Computed values

r²SCAN+U run on tungsten(IV) oxide (space group P2_1, no. 4) finished: volume = 10.9 Å³ per atom; vs experimental value: WO2 (P21/c): volume 11.09 Å³/atom (diffraction)
DFT-r2SCAN run on Li2GdHfNb20O32 (space group P1, no. 1) finished: volume = 12.9 Å³ per atom
DFT-r2SCAN run on Li8Ti12B32Br (space group R-3m, no. 166) finished: volume = 10.1 Å³ per atom
DFT-r2SCAN run on La2MgNiO6 (space group R-3) finished: volume = 11.4 Å³ per atom
DFT-r2SCAN run on Co2MnN3 (space group I-4m2) finished: volume = 10.0 Å³ per atom
r²SCAN+U run on nickel(II) dichromate (space group Pa-3, no. 205) finished: volume = 15.4 Å³ per atom
r²SCAN+rVV10 run on strontium dinitrate (space group P2_1/c, no. 14) finished: volume = 13.2 Å³ per atom; vs experimental value: Sr(NO3)2 (Pa-3): volume 13.09 Å³/atom (diffraction)
r²SCAN+rVV10 run on Bi3AsSe3 (space group P21/m) finished: volume = 29.7 Å³ per atom
DFT-r2SCAN run on La11ScZn12Si12 (space group R32, no. 155) finished: volume = 22.2 Å³ per atom
DFT-r2SCAN run on Pd48Zn6As (space group Pmm2) finished: volume = 15.0 Å³ per atom
DFT-HSE06 run on CeThO4 (space group R-3m, no. 166) finished: volume = 13.8 Å³ per atom
DFT-r2SCAN run on Hf2Zr2NbC4N (space group P6_3/mmc, no. 194) finished: volume = 12.2 Å³ per atom
DFT-r2SCAN run on PdBi (space group Cmc2_1, no. 36) finished: volume = 21.4 Å³ per atom; vs experimental value: volume 20.90 Å³/atom (diffraction)
DFT-r2SCAN run on Hf5Si3 (space group I4/mcm, no. 140) finished: volume = 18.2 Å³ per atom
DFT-r2SCAN run on Sr16Hf7PoO32 (space group P2/m, no. 10) finished: volume = 15.5 Å³ per atom
DFT-r2SCAN run on MgPt2Sn3 (space group P-4m2) finished: volume = 21.6 Å³ per atom
DFT-r2SCAN run on BaSrMg4N4 (space group P-3m1, no. 164) finished: volume = 15.0 Å³ per atom
DFT-r2SCAN run on Cs2Pd9Pt6Te30 (space group P-31m, no. 162) finished: volume = 27.2 Å³ per atom
DFT-PBEsol run on HfTa2B6 (space group P6/mmm, no. 191) finished: volume = 9.2 Å³ per atom
DFT-PBEsol run on Nb2CuZn2Al (space group C2/m, no. 12) finished: volume = 14.3 Å³ per atom
DFT-r2SCAN run on La2MgRe3 (space group P63/mmc) finished: volume = 20.7 Å³ per atom
DFT-r2SCAN run on CsSi21As3 (space group Cmmm, no. 65), spin polarization neglected finished: volume = 22.4 Å³ per atom
DFT-r2SCAN run on HgGaO2 (space group P-1) finished: volume = 13.3 Å³ per atom
DFT-r2SCAN run on Ti4Ni15Sb (space group P4/m, no. 83) finished: volume = 11.6 Å³ per atom